DFT results

Rb2Mg3SiAs4 (#21) was studied in r²SCAN, where its lattice parameter along the a axis equals 6.092 Å, its unit cell dimension b equals 14.64 Å, its c-axis lattice parameter equals 6.088 Å, its theoretical density equals 3.495 g cm⁻³, its ⟨d_NN⟩ equals 2.743 Å and its avg. distance from Rb to its 20 NNs equals 4.064 Å. AgAlSe2 (#84) was studied in r²SCAN, where its lattice parameter along the a axis equals 6.264 Å, its c-axis lattice parameter equals 6.120 Å, its theoretical density equals 4.050 g cm⁻³ and its ⟨d_NN⟩ equals 2.438 Å. When AgAlSe2 (chalcopyrite, I-42d) is measured, the density is 5.07 g/cm³ (X-ray). Within r²SCAN, BaMgAl3 (#22) is found to have a lattice parameter along the a axis of 6.533 Å, a unit cell dimension b of 6.535 Å, a c-axis lattice parameter of 11.81 Å, a theoretical density of 3.196 g cm⁻³, a ⟨d_NN⟩ of 2.912 Å and an avg. distance from Mg to its 4 NNs of 2.811 Å. Within HSE06, Al4N3P (#8) is found to have a lattice parameter along the a axis of 12.05 Å, a unit cell dimension b of 3.288 Å, a c-axis lattice parameter of 5.697 Å, a theoretical density of 2.993 g cm⁻³, a ⟨d_NN⟩ of 1.955 Å and a conventional unit cell angle β of 117.3 degrees. MgO2 (Pa-3) was studied in r²SCAN, where its lattice parameter along the a axis equals 4.834 Å, its theoretical density equals 3.310 g cm⁻³ and its ⟨d_NN⟩ equals 1.685 Å. As measured, MgO2 (Pa-3) has a density of 3.3 g/cm³. As measured, MgO2 (Pa-3) has a = 4.839 Å (nanostructure, powder XRD matched to a JCPDF card). Within r²SCAN, AlRhF6 (#148) (uniaxial strain ε = +1.5% along [1-100]) is found to have a lattice parameter along the a axis of 4.906 Å, a c-axis lattice parameter of 13.02 Å, a theoretical density of 4.508 g cm⁻³, a ⟨d_NN⟩ of 1.829 Å, a shortest F nearest-neighbour distance of 1.806 Å and a longest F bond length in the first coordination shell of 1.983 Å. Within PBEsol, Cs2AgAuTe2 (Amm2) is found to have a lattice parameter along the a axis of 11.06 Å, a unit cell dimension b of 4.750 Å, a c-axis lattice parameter of 8.156 Å, a theoretical density of 6.400 g cm⁻³, a ⟨d_NN⟩ of 3.103 Å and an avg. distance from Au to its 3 NNs of 2.731 Å. Within r2SCAN+D3(BJ), W3MoS2Se6 (#156) is found to have a lattice parameter along the a axis of 3.263 Å, a c-axis lattice parameter of 25.81 Å, a theoretical density of 8.271 g cm⁻³, a ⟨d_NN⟩ of 2.497 Å, a shortest Se nearest-neighbour distance of 2.517 Å and a longest Se bond length in the first coordination shell of 2.522 Å. MgNiO2 (#47) was studied in HSE06, where its lattice parameter along the a axis equals 2.958 Å, its unit cell dimension b equals 2.960 Å, its c-axis lattice parameter equals 4.176 Å, its theoretical density equals 5.223 g cm⁻³, its ⟨d_NN⟩ equals 2.088 Å and its shortest Mg nearest-neighbour distance equals 2.088 Å. Ni2Ge (P63/mmc) (+2% biaxial strain in the (0001) plane) was studied in r²SCAN, where its lattice parameter along the a axis equals 4.059 Å, its c-axis lattice parameter equals 4.969 Å, its theoretical density equals 8.899 g cm⁻³, its ⟨d_NN⟩ equals 2.391 Å, its shortest Ge nearest-neighbour distance equals 2.344 Å and its longest Ge bond length in the first coordination shell equals 2.653 Å. Experimentally, unstrained Ni2Ge (B8_1, P63/mmc) has a = 3.934, c = 5.056 Å. Within HSE06, Cd3HgTe4 (#25) is found to have a lattice parameter along the a axis of 4.642 Å, a unit cell dimension b of 9.280 Å, a c-axis lattice parameter of 6.562 Å, a theoretical density of 6.157 g cm⁻³ and a ⟨d_NN⟩ of 2.841 Å. Sr2Al3Ge (#187) was studied in r²SCAN, where its lattice parameter along the a axis equals 4.392 Å, its c-axis lattice parameter equals 9.670 Å, its theoretical density equals 3.379 g cm⁻³ and its ⟨d_NN⟩ equals 2.849 Å. Within r²SCAN, HfGe2 (Cmcm) (+0.75% biaxial strain in the (001) plane) is found to have a lattice parameter along the a axis of 3.812 Å, a unit cell dimension b of 15.14 Å, a c-axis lattice parameter of 3.735 Å, a theoretical density of 9.973 g cm⁻³, a ⟨d_NN⟩ of 2.673 Å and a shortest Hf nearest-neighbour distance of 2.765 Å. In experiments on HfGe2 (Cmcm), a = 3.793 Å (polycrystal, powder X-ray diffraction, on the paper's own axes). IrCuGaAl (Cmme) was studied in r²SCAN, where its lattice parameter along the a axis equals 5.034 Å, its unit cell dimension b equals 8.126 Å, its c-axis lattice parameter equals 5.237 Å, its theoretical density equals 10.93 g cm⁻³ and its ⟨d_NN⟩ equals 2.526 Å. AgCu5 (P4/mmm) was studied in r²SCAN, where its lattice parameter along the a axis equals 2.670 Å, its c-axis lattice parameter equals 10.48 Å, its theoretical density equals 9.460 g cm⁻³, its ⟨d_NN⟩ equals 2.524 Å, its shortest Cu nearest-neighbour distance equals 2.493 Å and its longest Cu bond length in the first coordination shell equals 2.735 Å. zinc blende CuBr (under 1 GPa) was studied in HSE06, where its lattice parameter along the a axis equals 5.694 Å, its theoretical density equals 5.162 g cm⁻³, its ⟨d_NN⟩ equals 2.465 Å, its shortest Br nearest-neighbour distance equals 2.465 Å, its longest Br bond length in the first coordination shell equals 2.465 Å and its change in cell volume equals -2.534 %. When CuBr (zincblende, F-43m) at ambient pressure is measured, a = 5.691 Å. When CuBr (γ, F-43m) at ambient pressure is measured, the density is 5.26 g/cm³ (X-ray density).